{"compound": "sodium sulfide (Na2S)", "space_group": "P42/mnm, No. 136", "method": "OFR2", "calculated band gap [eV]": 1.9}
{"compound": "Na6K3AsP2", "space_group": "Immm, No. 71", "method": "HSE06", "calculated band gap [eV]": 1.6}
{"compound": "NbLaCa2O6", "space_group": "C2/m, No. 12", "method": "PBEsol", "mean electron effective mass [m_e]": 0.88}
{"compound": "Li2AgAuZrS4", "space_group": "I222", "method": "r²SCAN", "formation energy [eV/atom]": -1.1}
{"compound": "AsPO4", "space_group": "Cmcm, No. 63", "method": "MACE-MPA-0 (machine-learned potential)", "remark": "doubtful: it relaxed to a cell whose proportions differ from the given one's by over 8%; without LO-TO splitting", "highest zone-center phonon frequency [cm-1]": 1014}
{"compound": "CdZnMg2O4", "space_group": "I-4, No. 82", "method": "HSE06", "calculated band gap [eV]": 3.1}
{"compound": "YCuMnGe2", "space_group": "I-4m2", "system": "-1.5% uniaxial strain along [110]", "method": "PBEsol", "density of states within about 0.2 eV of the Fermi level [states/eV per atom]": 0.530, "spin polarisation near the Fermi level [%]": -24.11, "largest spin moment on one atom [μB]": 2.862, "energy relative to the unstrained cell [meV/atom]": 1.621, "uniaxial stress, positive in tension [GPa]": -2.116}
{"compound": "lithium hexahydridoplatinate(IV) (Li2PtH6)", "space_group": "Fm-3m, No. 225", "method": "r²SCAN", "static dielectric constant": 12}
{"compound": "Al2InP3", "space_group": "I-4m2, No. 119", "system": "+2% uniaxial strain along [001]", "method": "DSH", "calculated smallest direct gap [eV]": 2.709}
{"compound": "Ca3ZnN2O", "space_group": "P4/mmm", "method": "PET-OMAD-S (machine-learned potential)", "elastic constant C44 [GPa]": 42.10, "Poisson's ratio (Hill average)": 0.247, "longitudinal speed of sound in a polycrystal [km/s]": 6.706, "transverse speed of sound in a polycrystal [km/s]": 3.886, "elastic Debye temperature [K]": 521.1}
{"compound": "Y3MgN", "space_group": "Pm-3m, No. 221", "method": "WC", "remark": "without LO-TO splitting", "highest zone-center phonon frequency [cm-1]": 354}
{"compound": "Au2SrBaP2", "space_group": "Imm2, No. 44", "method": "PBEsol", "calculated band gap [eV]": 0.0}
{"compound": "Al5Co", "space_group": "I4/mcm, No. 140", "method": "PBEsol", "remark": "without LO-TO splitting", "highest zone-center phonon frequency [cm-1]": 439}
{"compound": "ZnCdMg2Se4", "space_group": "P-4m2, No. 115", "system": "-1% biaxial strain in the (110) plane", "method": "MACE-MPA-0 (machine-learned potential)", "volume [Å³/atom]": 27}
{"compound": "gallium nitride (GaN)", "space_group": "P42/mnm, No. 136", "method": "r²SCAN", "volume [Å³/atom]": 12, "measured": "GaN (P63mc): volume = 11.52 Å³/atom (diffraction)"}
{"compound": "CaPr2S3", "space_group": "P-3m1", "method": "PBEsol", "formation energy [eV/atom]": -2.2}
{"compound": "aluminum phosphate (AlPO4)", "space_group": "P21, No. 4", "system": "-2.4% biaxial strain in the (001) plane", "method": "HSE06", "lowest optical phonon at the zone centre (negative if imaginary) [cm⁻¹]": 47.89}
{"compound": "La2SrS2F4", "space_group": "I4/mmm, No. 139", "system": "+1% biaxial strain in the (001) plane, other dimensions held", "method": "PBEsol", "energy relative to the unstrained cell [meV/atom]": 2.296, "mean in-plane stress, positive in tension [GPa]": 2.046}
{"compound": "La4In3Ga", "space_group": "R-3m", "method": "PBEsol", "bulk modulus [GPa]": 55}
{"compound": "AlPd2Fe2", "space_group": "R-3m, No. 166", "system": "on the lattice of Fe2Co2Al", "method": "r²SCAN", "remark": "without LO-TO splitting", "highest zone-center phonon frequency [cm-1]": 393}
{"compound": "RuNa2Cl6", "space_group": "R-3, No. 148", "system": "on the lattice of Na2RuBr6", "method": "rVV10+SOC", "density of states within about 0.2 eV of the Fermi level [states/eV per atom]": 0.684, "largest spin moment on one atom [μB]": 1.443, "largest orbital moment on one atom, in size [μB]": 0.268}
{"compound": "delafossite silver aluminate", "space_group": "R-3m, No. 166", "method": "r²SCAN", "remark": "without LO-TO splitting", "highest zone-center phonon frequency [cm-1]": 712, "measured": "highest zone-centre phonon = 711 cm⁻¹ (3-layer polytype, powder, Raman)"}
{"compound": "LuAP (LuAlO3)", "space_group": "R-3c, No. 167", "method": "WC", "calculated band gap [eV]": 5.1}
{"compound": "FeMnNb4Ta4", "space_group": "Cmmm, No. 65", "method": "r²SCAN", "longest distance from Fe to its first shell of neighbours [Å]": 2.699}